## δ′-NbN (P63/mmc)
PBEsol results
remark: without LO-TO splitting
maximum zone-center phonon frequency (no LO-TO splitting): 661 cm⁻¹

## rock-salt rubidium chloride
GW (G0W0 from PBE) results
computed minimum direct energy gap: 7.764 eV
measured: band gap = 8.2 eV (NaCl type)

## scheelite SrWO4 (I41/a)
HSE06@PBE results
computed band gap E$_g$: 6.21 eV

## Ca2N (R-3m), -0.75% biaxial strain in the (0001) plane
PBEsol results
V/N: 22.9 A^3/atom
measured: unstrained Ca2N (R-3m): volume = 24.02 Å³/atom (298 K, diffraction)